When SrLa2Te4 (I-42d) is calculated with r2SCAN+rVV10, the DOS effective mass md* of the conduction band is 0.58 m_0, the effective density of states at the conduction band edge at room temperature is 1.1e+19 per cm³, the splitting between the lowest and second-lowest conduction bands is 0.03 eV, the mh is 0.76 m_0, the mh* (DOS) is 3.2 m_0 and the VB effective density of states at room temperature is 1.4e+20 per cm³. When HfNa2I6 (R-3) is calculated with HSE06, the theoretical Eg^dir is 3.12 eV, the theoretical band gap with SOC is 2.73 eV and the theoretical direct band gap with SOC is 2.77 eV. We ran r2SCAN+U on Sc2CrF8 (C2/m) and found that its electron effective mass along the b axis is 1.9 m_0, its electron effective mass along a direction 26° from [101] is 1.9 m_0 and its electron effective mass along a direction 2° from [10−1] is 12 m_0. When Zn8CuIr2 (Immm) is calculated with r2SCAN, the g(EF) is 0.33 per eV per atom. When La7AsP5 (Cmcm) is calculated with r2SCAN+rVV10, the theoretical E_gap is 0.0 eV. We ran r2SCAN+rVV10 on Ca3GeSe4 (Pmm2) and found that its bulk/shear modulus ratio is 1.57, its P-wave velocity VP is 4.78 km/s, its shear-wave speed cs is 2.80 km/s, its mean acoustic wave velocity is 3.11 km/s, its Debye temperature (ΘD) is 315 K and its minimum lattice contribution to the thermal conductivity is 0.67 W m-1 K-1. We ran r2SCAN on Pt3Ni2Co2 (C2/m) and found that its avg. Bader vol. (Co) is 10.3 Å³, its avg. Bader vol. (Ni) is 10.3 Å³ and its avg. Bader vol. (Pt) is 16.3 Å³. We ran r2SCAN on Rh2Mg3 (P4/mbm) and found that its ε″ (interband, 0.5 eV) is 56, its ε″ (interband, 0.75 eV) is 31, its ε″ (interband, 1 eV) is 27, its ε″ (interband, 1.25 eV) is 37, its ε″ (interband, 1.5 eV) is 24 and its ε″ (interband, 2 eV) is 16. When Na2ZrPoO6 (R-3) is calculated with r2SCAN shifted to the HSE06 gap, the direct absorption edge (α = 1 μm⁻¹) is 2.95 eV, the theoretical blueshift of the absorption onset from the bandgap is 0.30 eV, the direct absorption edge (α = 10 μm⁻¹) is 3.41 eV, the direct contribution to the absorption coefficient at 589 nm is 0.00 per μm and the theoretical maximum power conversion efficiency of a 0.5 μm thick solar cell from direct absorption is 4.7 %. When ScAcTl2Te4 (P2/m) is calculated with r2SCAN+rVV10, the number of electrons in occupied 5f states per Ac atom is 0.5, the actinium 5f band centre (filled states only, valence band top at zero) is -3.43 eV, the number of electrons in occupied 5s states per Te atom is 1.7, the tellurium 5s band centre (filled states only, valence band top at zero) is -11.06 eV, the number of electrons in occupied 5p states per Te atom is 4.5 and the tellurium 5p band centre (filled states only, valence band top at zero) is -2.58 eV. Measurements on NbSe2 (P63/mmc) find a volume of 21.44 Å³/atom (diffraction). We ran r2SCAN+rVV10 on 2H-NbSe2 and found that its volume per atom is 22 Å^3/atom. When AgPdO2 (Pmmm) is calculated with r2SCAN, the ρλ along the worst axis is 52.0 ×10⁻¹⁶ Ω m². When InCo2Y3 (P4/mmm) is calculated with r2SCAN, the unscreened Drude plasma energy is 3.77 eV, the smallest eigenvalue of the unscreened plasma frequency tensor is 3.04 eV, the energy of the lowest plasmon mode is 12.59 eV, the percentage of solar radiation absorbed by an opaque slab is 50 %, the daylight transmittance of a 10 nm film is 24 % and the width of the photon-energy range with hyperbolic dispersion is 0.00 eV. We ran r2SCAN on Zr5Sc5Sb6 (Amm2) and found that its ρλ along the worst axis is 38.9 ×10⁻¹⁶ Ω m². We ran r2SCAN on ZrPdBa2O6 (Fm-3m) and found that its electron effective mass is 0.41 m_0. When ZnRb2SbH (P21/m) is calculated with r2SCAN+rVV10, the NN Zn–H separation is 1.68 Å, the NN Zn–Sb separation is 2.61 Å and the NN Rb–H separation is 2.95 Å.